DFT results

Measurements on unstrained MgWO4 (wolframite, monoclinic, P2/c) find a band gap of 4.06 eV. At the mBJ level, monoclinic magnesium tungstate (-3% equibiaxial strain in (010)) shows a calculated minimum direct band gap of 4.163 eV.
According to PBEsol+D3(BJ), trigonal Al3NSb2 (P3m1, no. 156) (-1.2% equibiaxial strain in (0001)) (remark: doubtful: it includes the strain energy of another functional's geometry) has an E(ε) − E(0) of -7.344 meV atom⁻¹.
According to DFT (PBEsol), D022 NbAl3 (I4/mmm) (+1.2% uniaxial strain along [001]) has a lowest zone-center optical phonon frequency (negative if imaginary) of 169.4 cm-1.
At the DFT (r2SCAN) level, chalcopyrite zinc germanium arsenide shows a CBM effective mass of 0.04 m₀.
At the DFT (PBEsol) level, tetragonal ScInAl2N4 (P-42m, no. 111) (at the lattice parameters of ScGaAl2N4) shows a lowest zone-center optical phonon frequency (negative if imaginary) of 158.5 cm-1, a relative permittivity ε_r (electronic contribution, averaged over directions) of 5.857, an orientationally averaged refractive index in the long-wavelength limit of 2.420 and a birefringence Δn (n_e − n_o) of 0.060.
At the PET-OMat-S (machine-learned potential) level, CuPt-ordered InGaP2 (R3m) shows a lowest zone-center optical phonon frequency (negative if imaginary) of 56.65 cm-1.
According to MACE-MPA-0 (machine-learned potential), monoclinic TiNiGeSi (Pm, no. 6) (remark: without LO-TO splitting) has a highest optical phonon frequency at Γ of 312 cm-1.
At the DFT (PBEsol) level, CoCu (R-3m) shows a near-Fermi-level density of states (DOS, window half-width ≈ 0.4 eV) of 1.000 states/eV per atom, a spin polarisation of the electronic states near the Fermi level of -64.59 % and a largest on-site spin moment of 1.519 μ_B.